First-principles data

| Formula | Space group | System | Theory | Cell volume per atom [Å³/atom] | experiment |
|---|---|---|---|---|---|
| ordered Mg$_{0.2}$Hg$_{0.8}$S$_{0.2}$Te$_{0.8}$ | Imm2 | uniaxial strain ε = -1% along [001] | r2SCAN | 33 | - |
| lanthanum platinum silicide La$_2$Pt$_3$Si | Pmm2 | - | r2SCAN | 22 | - |
| NaAgC2N2 | R-3m | - | PET-OMAD-S (machine-learned potential) | 17 | NaAgC2N2 (C2/c): volume 17.61 Å³/atom (diffraction) |
| beryllium cadmium oxide BeCdO$_2$ | I$\bar{4}$2d | - | SCAN+rVV10 | 10 | - |
| intermetallic VRu$_2$Zn | P4/mmm | - | SCAN+rVV10 | 13 | - |
| lithium cadmium gallium oxide LiCd$_2$GaO$_4$ | I$\bar{4}$2m | - | r2SCAN | 13 | - |
| Ni2InSn | P-6m2 | - | HSE06 | 17 | - |
| NaTaN2 | R-3m | at 2.5 GPa | PBEsol | 12 | - |
| NiSi2 | P4/mmm | - | WC | 13 | NiSi2 (Fm-3m): volume 13.17 Å³/atom (diffraction) |
| WOF3 | Cmcm | +0.8% biaxial strain in the (100) plane | r2SCAN+rVV10 | 12 | - |
| KTaO3 | Pm-3m | -2% uniaxial strain along [111] | HSE06 | 13 | unstrained KTaO3 (Pm-3m): volume 12.69 Å³/atom (298 K, diffraction) |
| yttrium scandium aluminum nitride YScAlN$_3$ | P3m1 | uniaxial strain ε = -1.6% along [1$\bar{1}$00] | PET-OMAD-S (machine-learned potential) | 11 | - |
| Sr4SeS3 | Pm-3m | - | PBEsol | 28 | - |
| niobium vanadium copper germanide NbVCu$_2$Ge$_4$ | P4mm | - | PET-OMAD-S (machine-learned potential) | 14 | - |
| chalcopyrite InAgSe$_2$ | - | - | SOGGA | 27 | volume 27.00 Å³/atom (diffraction) |
| strontium silver sulfide SrAg$_2$S$_2$ | I4$_1$/amd | uniaxial strain ε = +1% along [110] | r2SCAN | 24 | - |
| chalcopyrite GaAgS$_2$ | - | uniaxial strain ε = -1.5% along [001] | N12 | 21 | unstrained GaAgS2 (I-42d): volume 21.30 Å³/atom (diffraction) |
| hafnium platinum silicide HfPtSi | F$\bar{4}$3m | at 2.5 GPa | PBEsol | 18 | HfPtSi (Pnma) at ambient pressure: volume 15.91 Å³/atom (diffraction) |
| CaRu2C2 | Fddd | - | optB88-vdW | 14 | - |
| TaSi$_5$Mo$_2$Ru$_4$ | I4/mmm | - | r2SCAN+SOC | 13 | - |
| NS2O | P-1 | - | HSE06+D3(BJ) | 19 | - |
| intermetallic In$_4$LaY | F$\bar{4}$3m | - | LDA | 25 | - |
| MgCa$_2$PAs | Cmc2$_1$ | biaxially strained by +1.6% in the (010) plane | WC | 25 | - |
| AlB$_2$PAs$_2$ | Imm2 | at 10 GPa | r2SCAN | 15 | - |